compound	space group	system	theory	compression modulus [GPa]	experiment
cubic Laves phase Ni2Zr	-	-	DFT-r2SCAN	181	-
Li6Si2O7	P-421m	-	r2SCAN+rVV10	72	-
Al3CuGd	I4mm	-	DFT-r2SCAN	92	-
MgY3	Pm-3m	-	DFT-r2SCAN	36	-
ZrPS	P4/nmm	no spin	DFT-r2SCAN	124	-
fcc Pt	-	no spin	DFT-r2SCAN	272	Pt (Fm-3m): bulk modulus = 278 GPa (compressibility)
In3PdNi2Lu3	P-62m	-	DFT-r2SCAN	101	-
WReO6H	Pm	-	DFT-r2SCAN	135	-
Be2Co3Hf	P6/mmm	-	DFT-PBE	182	-
Ir2RhMnSi2	Pmn21	-	DFT-r2SCAN	214	-
K2Sr2W3O12	P1	-	DFT-r2SCAN	29	-
Lu2O3	R-3c	-	DFT-PBE	150	Lu2O3 (Ia-3): bulk modulus = 144 GPa (powder, equation of state)
NaNi4Sb2	R-3m	-	DFT-r2SCAN	62	-
α-BiB3O6	C2	-	DFT-r2SCAN	52	bulk modulus = 38 GPa (high-pressure powder XRD)
Sc6Y2O3	I4/mmm	-	DFT-r2SCAN	83	-
KBa2Ag6	P6/mmm	-	DFT-r2SCAN	29	-